1. RbKLaYO4 (P2/m): DFT-LDA mean clamped-ion dielectric constant 3.796, directionally averaged long-wavelength refractive index 1.948
2. Li2TlPBr6 (R-3): HSE06 hybrid DFT (remark: without LO-TO splitting) highest optical phonon frequency at Γ 332 cm⁻¹
3. VTl2F4 (vanadium thallium fluoride) (I4/mmm), (001)-plane biaxial strain: +0.8%: DFT (PBEsol) calculated bandgap energy 0.00 eV
4. Co4Al5Si3 (cobalt aluminum silicide) (P-43m): HSE06 hybrid DFT N(E) within ~0.4 eV of EF 0.417 states/eV per atom
5. fluorite-type SrCl2 (Fm-3m): PET-OMat-S (machine-learned potential) average lattice thermal conductivity at 300 K 1.939 W/m-K, directionally averaged lattice thermal conductivity at 300 K without isotope scattering 1.948 W/m-K [experiment: thermal conductivity 2.3 W/(m K) (300 K)]
6. CsKRb2Br4F4 (Amm2): HSE06 hybrid DFT (remark: doubtful: it includes the strain energy of another functional's geometry) energy relative to the composition-weighted average of CsRbBr2F2 and KRbBr2F2 in their I4mm forms 6.936 meV/atom
7. RbKAuAs (rubidium potassium gold arsenide) (Ama2): HSE06 hybrid DFT calculated lowest direct band-gap energy E_dir 1.592 eV
8. BaHfN2 (barium hafnium nitride) (P4/nmm): r2SCAN meta-GGA enthalpy of formation -1.58 eV atom⁻¹